Simulation summary

Q: What does r2SCAN+rVV10 give for RbMgInCl6 (P312) (remark: doubtful)?
A: The hole mass (harmonic mean over directions) is 2.256 m_e.

Task: estimate the LDA result for Sr3SnSe4 (Cmmm, #65).
Answer: theoretical band gap 1.77 eV

Q: What does r2SCAN give for gupeiite (triiron silicide) (-3.6% uniaxial strain along [110])?
A: The density of states within about 0.2 eV of the Fermi level is 0.672 states/eV per atom, the mean Fermi velocity is 4.092 10⁵ m/s, the spin polarisation near the Fermi level is -40.15 %, the largest spin moment on one atom is 2.662 μB, the energy relative to the unstrained cell is 1.534 meV/atom and the uniaxial stress, positive in tension is -1.433 GPa.
When unstrained Fe3Si (Fm-3m) is measured, the ordered moment is 1.2 μB (for Fe).

Q: What does AFQMC give for BeZnSe2 (R3m, #160)?
A: The cohesive energy is 3.438 eV/atom.

Q: What does r2SCAN+D3(BJ) give for Sc2YGaN4 (R3m, #160)?
A: The static permittivity is 46.9.

Q: What does PBEsol give for Fr2PI5 (I4mm)?
A: The elastic Debye temperature is 92.44 K.

Task: estimate the SevenNet-0 (machine-learned potential) result for TiNi4Cu (F-43m, #216).
Answer: bulk modulus 183 GPa

Task: estimate the r2SCAN result for Sc2Ru2Al (Immm, #71) (+1.6% biaxial strain in the (001) plane, other dimensions held).
Answer: lowest optical phonon at the zone centre (negative if imaginary) 107.4 cm⁻¹